layered hexagonal AlN / PBE+D3(BJ) (remark: doubtful: it includes the strain energy of another functional's geometry) / formation energy -1.40 eV per atom; vs experiment: AlN (P63mc): formation enthalpy = -318 kJ/mol, or -1.65 eV/atom (298 K, Kubaschewski thermochemical tables)
Ag2LiZn (space group #123) / LDA (remark: doubtful: it includes the strain energy of another functional's geometry) / energy of mixing from AgZn and AgLi in the Pm-3m structure -49.11 meV/atom
Sn₂KRbO₃ (space group R3̄m), neutral K antisite on the Rb site, (0001) biaxial strain ε = +1% (indexed on the ordered crystal's axes), 28 atoms per cell, elemental reference states / MACE-MPA-0 (machine-learned potential) / formation energy -0.12 eV
TaNbRu2 (space group #123), (110) slab, 4.3 Å film / GGA-PBEsol / surface energy 2.58 J/m²
KFe2As2 (space group I4/mmm), (101) surface, 3.6 Å film / GGA-PBEsol / work function 4.25 eV
YRu2Si2 (space group #139), Ce_Y, 1 in 5 / r²SCAN / substitution energy 0.24 eV
alpha-cristobalite SiO2 (space group P41212), (001) surface, 10.7 Å film / r2SCAN+D4 / ionization energy 8.46 eV; vs experiment: SiO2 (amorphous): ionisation energy = 9.4 eV
NbWSe4 (space group C2/m), sheet, 2 layers / r²SCAN / density of states within about 0.2 eV of the Fermi level 0.492 states/eV per atom